Computed values

In experiments on NbAs (I41md), the volume is 17.39 Å³/atom (diffraction).
Task: estimate the LDA result for NbAs [No. 194].
Answer: mean atomic volume 17.2 Å³/atom

Q: What does PBE give for HgZnS<sub>2</sub> [No. 3] (-1.2% strain applied along the [001] axis) (remark: doubtful)?
A: The orientationally averaged effective hole mass (harmonic average) is 0.775 m0.

Task: estimate the PBE result for a sheet of SnSe (-1% biaxial strain in its plane) (remark: doubtful).
Answer: electron band mass 0.11 m0

Task: estimate the LDA result for HfZrVRe3 [P63mc] (+3% biaxial strain in the (0001) plane).
Answer: electronic DOS in a window of about ±0.4 eV centered on the Fermi energy 0.807 states/eV per atom

Task: estimate the HSE06@PBE result for Cs<sub>4</sub>Au<sub>6</sub>S<sub>5</sub> [No. 157] (-1% strain applied along the [11-20] axis).
Answer: calculated VBM–CBM gap 3.12 eV

In experiments on CdSiAs2 (chalcopyrite, I-42d), the density is 5.12 g/cm³ (X-ray density, X-ray diffraction).
Q: What does LDA give for CdSiAs<sub>2</sub> [No. 156]?
A: The density is 5.074 g/cm3, the avg. NN distance r<sub>NN</sub> is 2.395 angstrom, the unit-cell edge length a is 4.018 angstrom, the c lattice constant is 6.794 angstrom and the average As-site bond length (4 nearest neighbors) is 2.492 angstrom.

Task: estimate the PET-OMAD-S (machine-learned potential) result for CSi7 [P-43m].
Answer: mean atomic volume 17.2 Å³/atom

Measurements on Nb (Im-3m) find a C11 of 247.4 GPa (bcc, single crystal, ultrasonic), a C12 of 134 GPa and a C44 of 28.7 GPa (single crystal, 300 K).
Q: What does SCAN give for bcc Nb?
A: The electronic DOS in a window of about ±0.2 eV centered on the Fermi energy is 1.485 states/eV per atom, the average v<sub>F</sub> is 5.709 10⁵ m/s, the elastic tensor component C<sub>11</sub> is 245.7 GPa, the elastic tensor component C<sub>12</sub> is 141.2 GPa and the elastic tensor component C<sub>44</sub> is -5.93 GPa.

Q: What does PBE give for a 2D slab of GeBi<sub>2</sub>SeTe<sub>3</sub>?
A: The avg. NN distance r<sub>NN</sub> is 2.987 angstrom, the vertical distance between the top and bottom atoms is 11.21 angstrom, the unit-cell edge length a is 4.276 angstrom and the average Bi-site bond length (6 nearest neighbors) is 3.160 angstrom.

Q: What does PBE give for NiCuSn<sub>3</sub> [No. 156]?
A: The electronic DOS in a window of about ±0.2 eV centered on the Fermi energy is 0.492 states/eV per atom, the intraband plasma frequency ω<sub>p</sub> (isotropic average) is 6.942 eV, the ω<sub>p</sub> (basal plane) is 6.803 eV, the ħω_p,c is 7.214 eV, the mean ρ<sub>0</sub> × λ over crystal directions is 9.511 10⁻¹⁶ Ω m² and the resistivity–mean free path product in the basal plane is 9.662 10⁻¹⁶ Ω m².

Task: estimate the revTPSS result for MnVBiSb [No. 156] (2 GPa).
Answer: total magnetic moment per atom 1.14 μ_B/atom

Q: What does PET-MAD-S 1.6 (machine-learned potential) give for Pt<sub>3</sub>PdGe<sub>2</sub>Si<sub>2</sub> [No. 6]?
A: The mean atomic volume is 15.7 Å³/atom.